Calculated properties

cubic CrSr2GeO6 (space group Fm-3m) by DFT (PBEsol) => mean atomic volume 11.0 A^3/atom
monoclinic strontium lutetium aluminum germanide SrLuAl4Ge4 (space group P2/m), under biaxial strain of +0.8% in the (001) plane by PET-MAD-S 1.6 (machine-learned potential) => mean atomic volume 21.7 A^3/atom
monoclinic scandium aluminate (space group C2/m) by PET-OMat-S+D3(BJ) (machine-learned potential) => mean atomic volume 11.3 A^3/atom [lab value: ScAlO3 (Pnma): volume = 9.30 Å³/atom (293 K, diffraction)]
Zn2STe (space group P-4m2), -2% biaxial strain in the (001) plane by DFT (PBEsol) => mean atomic volume 22.9 A^3/atom
orthorhombic GaB3N4 (space group Imm2), under 3 GPa pressure by DFT-LDA => mean atomic volume 9.3 A^3/atom
monoclinic intermetallic Sc4Ir7Co (space group C2/m) by PET-OMat-S (machine-learned potential) => mean atomic volume 16.5 A^3/atom
PbS2 (space group I4/mcm), +0.5% biaxial strain in the (100) plane by DFT (PBE) => mean atomic volume 24.7 A^3/atom
hexagonal potassium lead zinc arsenide K2PbZnAs2 (space group P-6m2) by DFT-LDA => mean atomic volume 29.1 A^3/atom
2H-tungsten telluride by rev-vdW-DF2 => mean atomic volume 25.5 A^3/atom
GaAl5Sb3As3 (space group P3m1) by DFT (PBEsol) => mean atomic volume 26.0 A^3/atom
rhombohedral magnesium zinc oxide Mg2Zn5O7 (space group R3m), under 8 GPa pressure by rigid-ion Morse (force field) => mean atomic volume 11.2 A^3/atom
rhombohedral bismuth ruthenium iron oxide Bi2RuFeO6 (space group R3), under biaxial strain of +3% in the (0001) plane by DFT (PBEsol) => mean atomic volume 12.2 A^3/atom
BaSrHgAs2 (space group P3m1) by DFT (PBEsol) => mean atomic volume 30.0 A^3/atom
monoclinic SnGe2STe2 (space group Cm), +1% [010] uniaxial strain by DFT (PBE) => mean atomic volume 27.8 A^3/atom
orthorhombic hafnium titanate (space group Pmn21) by DFT (PBE) => mean atomic volume 11.7 A^3/atom
hexagonal aluminum indium gallium oxide Al2InGaO6 (space group P-6m2) by DFT (PBE) => mean atomic volume 11.2 A^3/atom
rhombohedral Si5CGe4 (space group R3m), +2% [1-100] uniaxial strain by DFT (PBEsol) => mean atomic volume 19.2 A^3/atom
orthorhombic CdMgSeTe (space group Pmm2) by r2SCAN meta-GGA => mean atomic volume 30.8 A^3/atom
Ni (space group Fm-3m) by SevenNet-0 (machine-learned potential) => mean atomic volume 10.8 A^3/atom [lab value: volume = 10.94 Å³/atom (293 K, diffraction)]
tetragonal Ga2Ca3O5Cl2 (space group I4/mmm), -1% [110] uniaxial strain by SevenNet-0+D3(BJ) (machine-learned potential) => mean atomic volume 14.0 A^3/atom
tetragonal cesium silver fluoride CsAgF3 (space group I4/mcm), under biaxial strain of -1.2% in the (100) plane by PET-OMat-S (machine-learned potential) => mean atomic volume 18.8 A^3/atom [lab value: unstrained CsAgF3 (I4/mcm): volume = 17.94 Å³/atom (diffraction)]
rhombohedral In2PSb (space group R3m), under 2 GPa pressure by DFT (PBEsol) => mean atomic volume 28.8 A^3/atom
monoclinic hafnium zirconium nitride Hf5ZrN6 (space group P2/m) by vdW-DF-cx => mean atomic volume 11.6 A^3/atom
trigonal Zn2Cd2S3Se (space group P3m1), +1.2% [1-100] uniaxial strain by PBE+D3(BJ) => mean atomic volume 22.8 A^3/atom